{"formula": "ordered Hf0.5Zr0.5O2", "sg": "Pc, no. 7", "case": "+1.5% (100) biaxial strain, out-of-plane dimension fixed", "xc": "PET-OMAD-S (machine-learned potential)", "ΔE vs. the undeformed cell [meV atom⁻¹]": 7.452, "average in-plane stress (tensile positive) [GPa]": 6.736}
{"formula": "α-LiFeO2-type InLiO2", "case": "-1.2% biaxial strain parallel to (001)", "xc": "RPBE", "hole eff. mass (directional harmonic avg.) [m0]": 1.394, "ΔE vs. the undeformed cell [meV atom⁻¹]": 2.579, "average in-plane stress (tensile positive) [GPa]": -2.054}
{"formula": "In3LiO2", "sg": "R-3m, no. 166", "xc": "PBEsol", "enthalpy of formation [eV/atom]": -0.71}
{"formula": "ZrTa3Si4", "sg": "Pm", "xc": "LAK", "enthalpy of formation [eV/atom]": -0.49}
{"formula": "MoWC", "sg": "I-4m2, no. 119", "xc": "SevenNet-l3i5 (machine-learned potential)", "lowest zone-center optical phonon frequency (negative if imaginary) [cm^-1]": 92.48}
{"formula": "MoTiS2Se2", "sg": "P3m1, no. 156", "xc": "PBE", "remark": "doubtful: it includes the strain energy of another functional's geometry", "enthalpy of formation [eV/atom]": -0.90}
{"formula": "ordered InSe0.5S0.5", "sg": "Pmn21, no. 31", "xc": "SevenNet-0 (machine-learned potential)", "V/N [Å³/atom]": 26.9}
{"formula": "ordered Na0.5Li0.5TaO3", "sg": "R32, no. 155", "xc": "PBE", "computed E_gap [eV]": 3.00}
{"formula": "Nb3ZrO8", "sg": "Pmm2, no. 25", "xc": "SevenNet-0 (machine-learned potential)", "enthalpy of formation [eV/atom]": -2.54}
{"formula": "ordered Ge0.5Sn0.5S0.75Se0.25", "sg": "Pm, no. 6", "case": "at 6 GPa", "xc": "PET-OMat-S (machine-learned potential)", "V/N [Å³/atom]": 21.3}
{"formula": "GaIn2Sb3", "sg": "P3m1, no. 156", "xc": "PBE", "lattice parameter a [Å]": 4.600, "unit-cell edge length c [Å]": 11.25, "mass density [g cm⁻³]": 5.352, "average nearest-neighbor distance [Å]": 2.783}
{"formula": "TaCrC2", "sg": "P4/mmm", "xc": "WC", "DOS within ~0.2 eV of EF [states/eV per atom]": 0.568, "avg. Fermi velocity vF [10⁵ m/s]": 3.217, "near-EF spin polarization [%]": 44.97, "maximum site-projected spin moment [μB]": 2.046}
{"formula": "AlZnScO4", "sg": "R3m, no. 160", "case": "+2% biaxial strain parallel to (0001)", "xc": "PBEsol", "remark": "without LO-TO splitting", "maximum zone-center phonon frequency (no LO-TO splitting) [cm^-1]": 704}
{"formula": "Sn3SiGe2O12", "sg": "P2, no. 3", "xc": "HSE06", "computed E_gap [eV]": 4.03}
{"formula": "ordered W0.5Mo0.5S1.5Se0.5", "sg": "R3m, no. 160", "case": "+3% (0001) biaxial strain, out-of-plane dimension fixed", "xc": "rev-vdW-DF2", "ΔE vs. the undeformed cell [meV atom⁻¹]": 25.90, "average in-plane stress (tensile positive) [GPa]": 7.223}
{"formula": "CrF3", "sg": "R-3c, no. 167", "case": "antiferromagnetic order between adjacent (10-10) planes", "xc": "PBEsol", "magnetic moment [μ_B/atom]": 0.00}
{"formula": "Sc2Te3", "case": "2D sheet", "xc": "PBE", "lattice parameter a [Å]": 4.149, "average nearest-neighbor distance [Å]": 2.891, "thickness between the outermost atoms [Å]": 6.906, "smallest first-neighbour distance of tellurium [Å]": 2.846, "distance from Te to its farthest first-shell neighbor [Å]": 3.067}
{"formula": "ordered TaW0.5Mo0.5S4", "sg": "Pmm2, no. 25", "case": "-3% biaxial strain parallel to (010)", "xc": "r²SCAN+rVV10", "DOS within ~0.4 eV of EF [states/eV per atom]": 0.403}
{"formula": "CdSnO2", "sg": "P21/m, no. 11", "case": "in the SnZnO2 lattice", "xc": "PBE+D3(BJ)", "average nearest-neighbor distance [Å]": 2.079, "mean distance between the cadmium site and the 4 closest atoms [Å]": 2.236}
{"formula": "wurtzite GaN", "xc": "PBEsol", "lattice parameter a [Å]": 3.183, "unit-cell edge length c [Å]": 5.186, "mass density [g cm⁻³]": 6.112, "average nearest-neighbor distance [Å]": 1.946, "smallest first-neighbour distance of gallium [Å]": 1.946, "distance from Ga to its farthest first-shell neighbor [Å]": 1.953, "experiment": "a = 3.19, c = 5.18 Å (hexagonal), density = 6.1 g/cm³ (wurtzite, 300 K)"}
{"formula": "InGa5N6", "sg": "Cm, no. 8", "xc": "HSE06@PBE", "computed E_gap [eV]": 2.43}
{"formula": "Zr2HfPb3S9", "sg": "P3m1, no. 156", "xc": "LDA", "conduction-band effective mass [m0]": 3.86}
{"formula": "ordered Cd0.5Zn0.5Se", "sg": "P3m1, no. 156", "xc": "PBEsol", "V/N [Å³/atom]": 25.3}
{"formula": "GeO2", "sg": "C2221, no. 20", "xc": "PBE", "remark": "without LO-TO splitting", "maximum zone-center phonon frequency (no LO-TO splitting) [cm^-1]": 1002, "experiment": "GeO2 (rutile, P42/mnm): highest zone-centre phonon = 870 cm⁻¹ (single crystal, nonpolarized backscattering Raman)"}
{"formula": "Sr2TiSnO6", "sg": "P4/mbm", "xc": "PBEsol", "mass density [g cm⁻³]": 5.831, "average nearest-neighbor distance [Å]": 2.101, "lattice parameter a [Å]": 5.576, "unit-cell edge length c [Å]": 8.021}
{"formula": "Zr3HfO8", "sg": "P4/mmm", "case": "at 1.5 GPa", "xc": "r²SCAN+SOC", "V/N [Å³/atom]": 10.9}
{"formula": "BiSbSe3", "case": "sheet, +1% biaxial strain in its plane", "xc": "HSE06", "remark": "doubtful", "electron affinity (EA) [eV]": 4.94}
{"formula": "cubic WO3", "case": "uniaxial strain ∥ [110]: -3%", "xc": "PBE", "ΔE vs. the undeformed cell [meV atom⁻¹]": 9.161, "tension-positive uniaxial stress [GPa]": -6.820}
{"formula": "ordered Ga0.75Al0.25Sb", "sg": "Amm2, no. 38", "case": "uniaxial strain ∥ [010]: +1%", "xc": "PBE", "V/N [Å³/atom]": 30.5}
{"formula": "TaMo", "sg": "Cmmm", "xc": "LDA", "V/N [Å³/atom]": 16.0}
{"formula": "SnPbO3", "sg": "R32, no. 155", "xc": "PBEsol", "remark": "doubtful: it includes the strain energy of another functional's geometry", "enthalpy of formation [eV/atom]": -1.45}
{"formula": "MnSiCl6", "sg": "R3, no. 146", "xc": "rev-vdW-DF2", "enthalpy of formation [eV/atom]": -1.17}